Computed values

compound  symmetry  case  theory  result  measured
BC₂N  P222₁, #17  -  PBE  lattice parameter a 3.602 angstrom; lattice constant b 3.650 angstrom; c-axis lattice parameter 3.608 angstrom; mass per unit volume 3.420 g/cm3; average nearest-neighbor distance 1.555 angstrom  -
Cu2Si  P63/mmc  at 6 GPa  PBE  lattice parameter a 4.062 angstrom; c-axis lattice parameter 5.129 angstrom; mass per unit volume 7.034 g/cm3; average nearest-neighbor distance 2.418 angstrom; mean Si-site bond distance (CN = 11) 2.564 angstrom  -
TaNbO₅  Pmc2₁, #26  +3% biaxial strain in the (010) plane  r²SCAN  lattice parameter a 3.663 angstrom; lattice constant b 12.15 angstrom; c-axis lattice parameter 5.741 angstrom; mass per unit volume 4.601 g/cm3; average nearest-neighbor distance 1.857 angstrom; minimum first-shell coordination distance d_min of O 1.793 angstrom  -
Cs2PbSnCl6  P4/mmm  -  PBEsol  lattice parameter a 5.577 angstrom; c-axis lattice parameter 11.14 angstrom; mass per unit volume 3.855 g/cm3; average nearest-neighbor distance 3.001 angstrom  -
epsilon-Ag₃Sn  Pmmn, #59  +0.8% biaxial strain in the (001) plane  PBEsol  lattice parameter a 4.825 angstrom; lattice constant b 5.978 angstrom; c-axis lattice parameter 5.079 angstrom; mass per unit volume 10.03 g/cm3; average nearest-neighbor distance 2.909 angstrom; minimum first-shell coordination distance d_min of Ag 2.903 angstrom  Ag3Sn (Pmmn): a = 2.99, c = 4.81 Å (on the paper's own axes); unstrained Ag3Sn (Pmmn): density 9.83 g/cm³ (aged filings)
Mg5Zn3O8  R3m  -1% biaxial strain in the (0001) plane  PBE  lattice parameter a 2.982 angstrom; c-axis lattice parameter 60.56 angstrom; mass per unit volume 4.760 g/cm3; average nearest-neighbor distance 2.127 angstrom; minimum first-shell coordination distance d_min of O 2.096 angstrom; maximum distance from O to its first-shell neighbors 2.189 angstrom  -
LaIr₃  R-3m, #166  -  r²SCAN  lattice parameter a 5.392 angstrom; c-axis lattice parameter 26.59 angstrom; mass per unit volume 15.97 g/cm3; average nearest-neighbor distance 2.751 angstrom; minimum first-shell coordination distance d_min of Ir 2.610 angstrom; maximum distance from Ir to its first-shell neighbors 2.766 angstrom  a = 5.32, c = 26.34 Å (rhombohedral PuNi3 type, hexagonal setting, diffraction)
CrB-type NiB  -  +0.75% uniaxial strain along [001]  PBEsol  lattice parameter a 2.878 angstrom; lattice constant b 7.300 angstrom; c-axis lattice parameter 2.992 angstrom; mass per unit volume 7.344 g/cm3; average nearest-neighbor distance 1.939 angstrom; minimum first-shell coordination distance d_min of B 1.795 angstrom  NiB (oC8, Cmcm): a = 2.93 Å (on the paper's own axes); unstrained NiB (CrB type, Cmcm): density 7.13 g/cm³
Li₂NbBiO₆  R-3, #148  +1.5% uniaxial strain along [0001]  PBEsol  lattice parameter a 5.186 angstrom; c-axis lattice parameter 14.53 angstrom; mass per unit volume 6.062 g/cm3; average nearest-neighbor distance 1.976 angstrom; minimum first-shell coordination distance d_min of Li 1.959 angstrom; maximum distance from Li to its first-shell neighbors 1.959 angstrom  -
cubic CdSe  F-43m, #216  -  PBE  lattice parameter a 6.202 angstrom; mass per unit volume 5.328 g/cm3; average nearest-neighbor distance 2.686 angstrom  a = 6.05 Å (cubic, 300 K), density 5.74 g/cm³ (zincblende, 300 K)
Cd₂SSe  R3m, #160  -  PBEsol  lattice parameter a 4.212 angstrom; c-axis lattice parameter 20.67 angstrom; mass per unit volume 5.267 g/cm3; average nearest-neighbor distance 2.553 angstrom  -
Pb4SiC3  P3m1  -  rev-vdW-DF2  lattice parameter a 3.726 angstrom; c-axis lattice parameter 14.07 angstrom; mass per unit volume 8.764 g/cm3; average nearest-neighbor distance 2.277 angstrom; minimum first-shell coordination distance d_min of C 1.753 angstrom; maximum distance from C to its first-shell neighbors 2.615 angstrom  -
W₂SSeTe₂  P3m1, #156  -  r2SCAN+rVV10  lattice parameter a 3.386 angstrom; c-axis lattice parameter 13.56 angstrom; mass per unit volume 9.051 g/cm3; average nearest-neighbor distance 2.566 angstrom  -
Sr₂PbTi₃O₉  P4/mmm, #123  at 16 GPa  r²SCAN  lattice parameter a 3.828 angstrom; c-axis lattice parameter 11.49 angstrom; mass per unit volume 6.606 g/cm3; average nearest-neighbor distance 2.069 angstrom; minimum first-shell coordination distance d_min of Ti 1.907 angstrom; maximum distance from Ti to its first-shell neighbors 1.931 angstrom  -
Mg₃Zn₂CdS₃Se₃  P31m, #157  +1.2% uniaxial strain along [0001]  PBEsol  lattice parameter a 7.006 angstrom; c-axis lattice parameter 6.634 angstrom; mass per unit volume 3.822 g/cm3; average nearest-neighbor distance 2.414 angstrom; minimum first-shell coordination distance d_min of Se 2.440 angstrom; maximum distance from Se to its first-shell neighbors 2.624 angstrom  -
H₂TaNbO₆  R3, #146  -  PBE+D3(BJ)  lattice parameter a 4.940 angstrom; c-axis lattice parameter 14.83 angstrom; mass per unit volume 5.912 g/cm3; average nearest-neighbor distance 1.620 angstrom  -